Computed values

cadmium selenochromite spinel was studied in HSEsol (remark: of the electrons alone, at long wavelengths), where its n equals 2.99 and its linear birefringence equals 0.000. As measured, it has a refractive index of 3.02 (spinel, 298 K).
Within r²SCAN, bismuth selenide iodide (space group Pnma, No. 62) is found to have a theoretical bandgap of 1.88 eV. Experimentally, BiSeI (Pnma) has an optical gap of 1.3 eV (light polarised E parallel to c).
half-Heusler TiCoSb (space group F-43m) was studied in r²SCAN+rVV10, where its V/N equals 16.6 Å3/atom.
CaC2-type gadolinium dicarbide was studied in r²SCANh, where its unit-cell parameter a equals 3.728 Å and its cell length c equals 6.257 Å. In experiments on GdC2 (I4/mmm), a = 3.718, c = 6.275 Å (α, tetragonal CaC2 type).
Within optB88-vdW, CeRu2Si2 (space group I4/mmm, No. 139) is found to have a stiffness matrix element C33 of 213 GPa, a stiffness matrix element C44 of 69.4 GPa and a stiffness matrix element C66 of 111 GPa. When it is measured, the C33 is 121.5 GPa (tetragonal ThCr2Si2-type, 300 K, elastic constants reported in earlier work).
SrGa2O4 (space group P21/c) was studied in BLYP, where its unit-cell parameter a equals 8.567 Å, its b-axis length equals 9.216 Å, its cell length c equals 10.951 Å and its β equals 94.21 degrees.
Within optB88-vdW, tetragonal cerium dicarbide (space group I4/mmm, No. 139) is found to have a net magnetic moment μ of 0.00 μB/atom.
GGG garnet was studied in RPBE, where its ΔEf equals -2.32 eV/atom.
BaCrO4 (space group Pnma) was studied in r²SCAN+D3, where its compression modulus equals 57 GPa. Experiment gives it a bulk modulus of 53 GPa (high-pressure X-ray diffraction in methanol-ethanol).
Within optB88-vdW, Ba2CuO6Te (space group C2/m, No. 12) (remark: without LO-TO splitting) is found to have a highest phonon wavenumber at q = 0 (without LO–TO splitting) of 630 cm⁻¹.
Within r²SCAN0, dinickel silicide (space group Pnma, No. 62) is found to have a compression modulus of 220 GPa. When it is measured, the bulk modulus is 147 GPa (orthorhombic Pbnm, x-ray diffraction).
Li2SO4·H2O (space group P21, No. 4) (on the r2SCAN structure) was studied in G₀W₀@PBE, where its theoretical bandgap equals 9.48 eV.
Within vdW-DF2, potassium iodide (space group Fm-3m, No. 225) is found to have a zone-center TO phonon frequency of 101 cm⁻¹. Experiment gives it a zone-centre TO phonon of 101 cm⁻¹ (table mostly at 300 K).
DyAs (space group Fm-3m) was studied in PBE0, where its unit-cell parameter a equals 5.805 Å. As measured, DyAs (Fm-3m) has a = 5.78 Å (NaCl type).
Within vdW-DF3-opt2, Ba4O10Ru3 (space group Cmce, No. 64) is found to have a V/N of 14.6 Å3/atom.
NbNi3 (space group Pmmn, No. 59) was studied in revPBE, where its ΔEf equals -0.30 eV/atom. Experiment gives NbNi3 (Pmmn) a formation enthalpy of -130 kJ/mol (give or take 0.049, by calorimetry).
Within PET-OMat, Reuss's bound at 300 K, on a structure that the potential relaxed and DFT didn't, hcp yttrium is found to have a compression modulus of 34 GPa. In the lab, Y (P63/mmc) shows a bulk modulus of 41.4 GPa (hexagonal, single crystal, 300 K, Reuss value from single-crystal elastic constants).
Within SCAN, Au2Ge2La (space group I4/mmm, No. 139) is found to have a ΔEf of -0.79 eV/atom.
Within HSE06, delta-yttrium sesquisulfide is found to have a theoretical bandgap of 2.39 eV. Measurements on it find a band gap of 2.58 eV (monoclinic).
Within MS2, Mo2N (space group I41/amd) is found to have a compression modulus of 325 GPa. When Mo2N (phase not stated) is measured, the bulk modulus is 301 GPa.
A15 IrTi3 was studied in r²SCAN, where its unit-cell parameter a equals 5.004 Å. In experiments on it, a = 5.008 Å (polycrystal, 295 K, powder XRD).
α-P4S3 (space group Pnma) was studied in r²SCAN+D3, where its V/N equals 24.4 Å3/atom. In the lab, P4S3 (Pnma) shows a volume of 24.29 Å³/atom (diffraction).
Within vdW-DF-cx, zirconium silicon sulfide (space group P4/nmm, No. 129) is found to have an isotropic shear modulus of 97.0 GPa, a polycrystalline Young's modulus E of 236 GPa, a ν (polycrystalline) of 0.218, a stiffness matrix element C11 of 268 GPa, a stiffness matrix element C12 of 80.8 GPa and a stiffness matrix element C13 of 80.9 GPa.
potassium triniobate (space group Cmcm, No. 63) was studied in LAK, where its unit-cell parameter a equals 3.800 Å, its b-axis length equals 21.311 Å and its cell length c equals 9.012 Å. As measured, KNb3O8 (Cmcm) has a = 3.799, b = 21.16, c = 8.903 Å (diffraction, on the paper's own axes).